First-principles data

1. LiBa2AgSb2 (P-6m2): DFT (LDA) (remark: doubtful: the gap is so narrow that the bands may be inverted) electron effective mass 0.29 m0
2. BeZn2Se2Te (P3m1): DFT-HSE06 mean atomic volume 22.9 Å³ per atom
3. IrPt3 (Pm-3m), using the IrRh3 cell parameters: DFT-r2SCAN mean distance to the closest neighbouring atom 2.694 Å, ⟨d⟩ from the Pt site to its 12 NNs 2.694 Å
4. MgLaPd2Ge (I-4m2): DFT-PBEsol mean density of states in a window of roughly ±0.2 eV centred on E_F 0.667 states/eV per atom, modulus of rigidity (Hill average) 12.04 GPa, E_VRH 34.68 GPa, c11 109.5 GPa, c12 89.92 GPa, c13 90.74 GPa
5. pyrochlore Sc2Si2O7 (Fd-3m), -3% biaxial strain in the (111) plane: r²SCAN+D3(BJ)-ATM mean atomic volume 8.7 Å³ per atom; vs observed: unstrained Sc2Si2O7 (C2/m): volume = 11.47 Å³/atom (diffraction)
6. ordered Si0.5Ge0.125Sn0.375 (Cm): SevenNet-l3i5 (machine-learned potential) mean atomic volume 25.9 Å³ per atom
7. Cu3Te2 (P4mm): DFT-r2SCAN mean density of states in a window of roughly ±0.2 eV centred on E_F 0.397 states/eV per atom, direction-averaged Drude plasma frequency 3.747 eV, intraband plasma energy for polarisation parallel to the basal plane 4.120 eV, c-axis Drude plasma frequency 2.859 eV, orientation-averaged ρλ product 20.83 10⁻¹⁶ Ω m², ρλ figure of merit for basal-plane transport 17.97 10⁻¹⁶ Ω m²
8. KInO2 (R-3m): DFT-HSE06 calculated energy gap 3.74 eV
9. In2O3 (C2/m), [100] axis strained uniaxially by -3%: DFT-r2SCAN strain energy E_s 3.889 meV/atom, longitudinal stress in uniaxial tension (+) or compression (−) -3.347 GPa
10. SnBi2S2Te2 (R3m): DFT-r2SCAN (remark: doubtful: it includes the strain energy of another functional's geometry) formation energy per atom -0.33 eV per atom
11. RbKBaSnI6 (R3): DFT-HSE06 electron effective mass 0.81 m0
12. PtNi2Co3 (P4/mmm): BEEF-vdW mean density of states in a window of roughly ±0.2 eV centred on E_F 1.348 states/eV per atom, spin polarisation near the Fermi level -76.88 %, largest local spin magnetic moment μ_spin 1.804 Bohr magnetons